First-principles data

crystal, symmetry, system, expt., theory, remark, result
C3CdTa4, P63/mmc, -, -, PET-OMAD-S (machine-learned potential), -, atomic volume 13 Å³/atom
Rb2CdGeSe4, I-4, I-4 order with 33% unlike pairs, -, r2SCAN, -, heat of formation -0.8 eV atom⁻¹
Ag5Pt3, Cmmm, under +4.5% shear between [100] and [010], -, HSE06, -, density of states N(E) averaged over approximately EF ± 0.2 eV 0.349 states/eV per atom; E_strained − E_unstrained 6.462 meV atom⁻¹; shearing stress (τ) 2.748 GPa
Cd4Hg2S2SeTe3, Cm, -, -, r2SCAN, -, average Cd-site bond length (4 nearest neighbors) 2.701 angstrom
HfWS3Se, R3m, -, -, r²SCAN+D3(BJ), -, theoretical bandgap 0.0 eV
HgIr7, Fm-3m, "-1.5% (111) biaxial strain, out-of-plane dimension fixed", -, PBEsol, -, density of states N(E) averaged over approximately EF ± 0.2 eV 0.999 states/eV per atom; E_strained − E_unstrained 17.72 meV atom⁻¹; mean in-plane stress σ∥ (positive = tensile) -13.39 GPa
GeI3, R-3, biaxially strained by +1.5% in the (10-10) plane, -, GW (G0W0 from r²SCAN), -, theoretical minimum vertical band gap 4.090 eV
CV2, P-3m1, biaxially strained by -2% in the (11-20) plane, -, HSE06, "doubtful: the average over energy may be far from the value at the Fermi level itself, and can even change the other way", density of states N(E) averaged over approximately EF ± 0.2 eV 0.255 states/eV per atom
SSeSn2Te2, C2, "C2 configuration, 50% heteroatomic pairs", -, r2SCAN, doubtful: it includes the strain energy of another functional's geometry, heat of formation -0.2 eV atom⁻¹
CS2Sc4Se, Imma, "Imma configuration, 62% heteroatomic pairs", -, BEEF-vdW, -, density of states N(E) averaged over approximately EF ± 0.4 eV 0.357 states/eV per atom
Sn6Ge7Pb3, Pm, -, -, PBEsol, -, density of states N(E) averaged over approximately EF ± 0.4 eV 0.225 states/eV per atom
Pt3Rh, Pmmn, -, -, PBEsol, -, bulk modulus 285 GPa
BaO5SrY2, P-1, biaxially strained by -1.5% in the (001) plane, -, optB88-vdW, -, theoretical bandgap 3.0 eV
211 MAX phase AlCTi2, -, -1% axial strain in the [1-100] direction, -, MS-PBEl, -, density of states N(E) averaged over approximately EF ± 0.2 eV 0.343 states/eV per atom; E_strained − E_unstrained 1.333 meV atom⁻¹; uniaxial stress (tension positive) -2.945 GPa
Ca2F2Te, P-3m1, biaxially strained by -1.5% in the (11-20) plane, -, PBEsol, -, E_strained − E_unstrained 2.992 meV atom⁻¹; mean in-plane stress σ∥ (positive = tensile) -1.595 GPa
SeO2, Aea2, -, -, LDA, -, electron effective mass m* 1.26 m₀
ZrS3 (zirconium trisulphide), Cmcm, +0.5% axial strain in the [001] direction, unstrained ZrS3 (P21/m): band gap = 1.91 eV, r²SCAN+D3(BJ), -, theoretical bandgap 1.3 eV
orthorhombic barium silicide, -, biaxially strained by +2.4% in the (100) plane, unstrained BaSi2 (Pnma): band gap = 1.24 eV (diffuse reflectance), PBEsol, -, theoretical bandgap 0.6 eV
InIr2Y, P63/mmc, "+4.5% uniaxial deformation along [1-100], cell otherwise fixed", -, PET-MAD-S 1.6 (machine-learned potential), -, E_strained − E_unstrained 23.13 meV atom⁻¹; uniaxial stress (tension positive) 8.025 GPa
HgSSi, P3m1, -, -, r²SCAN+rVV10, -, heat of formation -0.1 eV atom⁻¹
Ruddlesden-Popper distrontium titanate, -, +1.5% axial strain in the [110] direction, unstrained Sr2TiO4 (I4/mmm): volume = 13.58 Å³/atom (diffraction), rigid-ion Morse (force field), -, atomic volume 14 Å³/atom
antiperovskite InLa3N, Pm-3m, biaxially strained by +1.5% in the (001) plane, unstrained InLa3N (Pm-3m): volume = 26.96 Å³/atom (diffraction), SCAN, -, atomic volume 27 Å³/atom
MgO4Sn2Zn, Pmm2, -, -, HLE16, -, electron effective mass m* 0.55 m₀
La2MgN3, Immm, -, -, r2SCAN, -, heat of formation -1.0 eV atom⁻¹